Computed values

With PBEsol+D3, we obtain for B8 beryllium selenide a G_Hill of 33.33 GPa, a Young's modulus E in the Hill approximation of 89.66 GPa, a relative energy vs. the sphalerite-type polymorph of 421.0 meV per atom and a Poisson's ratio from the Hill-averaged bulk and shear moduli of 0.345.
Calculations on tetragonal PF5 (phosphorus pentafluoride) (#87) with PET-OMat-S+D3(BJ) (machine-learned potential) yield a G_Hill of 13.58 GPa, a Young's modulus E in the Hill approximation of 33.59 GPa, a C11 of 15.49 GPa, a C12 of 12.45 GPa, a C13 of 4.48 GPa and a C33 of 188.0 GPa.
With MACE-MPA-0 (machine-learned potential), we obtain for trigonal HfTa2CN2 (#164) a G_Hill of 139.1 GPa, a Young's modulus E in the Hill approximation of 361.4 GPa, a C11 of 481.5 GPa, a C12 of 197.4 GPa, a C13 of 225.9 GPa and a C33 of 439.8 GPa.
With PET-OMat-S (machine-learned potential), we obtain for tetragonal W2Ni (#139) a G_Hill of 57.70 GPa, a Young's modulus E in the Hill approximation of 160.8 GPa, a C11 of 287.1 GPa, a C12 of 248.2 GPa, a C13 of 202.9 GPa and a C33 of 392.9 GPa.
With MACE-MPA-0 (machine-learned potential), we obtain for Ta5TiC6 (Cmmm) a G_Hill of 219.9 GPa and a Young's modulus E in the Hill approximation of 547.9 GPa. Experimentally, Ta5TiC6 (alloy, Fm-3m) has a Young's modulus of 544 GPa.
Calculations on orthorhombic CuZnO2 (#46) with SevenNet-0 (machine-learned potential) yield a G_Hill of 23.37 GPa, a Young's modulus E in the Hill approximation of 66.18 GPa, a frequency of the highest optical mode at Γ in the computed cell of 491.0 1/cm and an energy relative to the P-4m2 ordering of -4.800 meV per atom.
With PET-OMAD-S (machine-learned potential), we obtain for B1 lead telluride a G_Hill of 19.82 GPa, a Young's modulus E in the Hill approximation of 50.95 GPa, a C11 of 114.9 GPa, a C12 of 1.93 GPa, a C44 of 8.03 GPa and a Poisson's ratio from the Hill-averaged bulk and shear moduli of 0.285. Measurements on PbTe (Fm-3m) find a shear modulus of 23.1 GPa, a Young's modulus of 58 GPa, a C11 of 105.3 GPa (single crystal, 300 K), a C12 of 7.68 GPa (302 K, ultrasonic pulse-echo), a C44 of 14.9 GPa (at 10 K) and a Poisson's ratio of 0.28 (300 K, from measured sound speeds, ultrasonic pulse-echo).
With GFN1-xTB (tight binding), we obtain for SiGe (R3) a G_Hill of 38.51 GPa, a Young's modulus E in the Hill approximation of 98.95 GPa, a C11 of 134.6 GPa, a C12 of 52.94 GPa and a C13 of 40.63 GPa.
With Stillinger-Weber (force field), we obtain for trigonal Cd4Hg2SSe5 (#156) a G_Hill of 27.75 GPa, a Young's modulus E in the Hill approximation of 71.16 GPa, a C11 of 93.53 GPa, a C12 of 36.32 GPa, a C13 of 33.04 GPa and a C33 of 98.18 GPa.
With PET-OMAD-S (machine-learned potential), we obtain for orthorhombic HfTi3C2N2 (#25) a G_Hill of 175.7 GPa, a Young's modulus E in the Hill approximation of 428.0 GPa, a Poisson's ratio from the Hill-averaged bulk and shear moduli of 0.218, a longitudinal wave speed cL in a polycrystal of 8.002 km s⁻¹, a vt (polycrystal) of 4.804 km s⁻¹ and a θD from the mean sound velocity of 729.4 K.
Calculations on rhombohedral YTiAl2O6 (#146) with MACE-MPA-0 (machine-learned potential) yield a G_Hill of 82.69 GPa, a Young's modulus E in the Hill approximation of 215.7 GPa, a C11 of 325.6 GPa, a C12 of 165.2 GPa, a C13 of 111.1 GPa and a C33 of 254.0 GPa.
Calculations on trigonal MgSnN2 (magnesium tin nitride) (#156) with PET-OMat-S (machine-learned potential) yield a G_Hill of 59.18 GPa, a Young's modulus E in the Hill approximation of 150.8 GPa, a C11 of 207.2 GPa, a C12 of 82.40 GPa, a C13 of 57.13 GPa and a C33 of 195.4 GPa.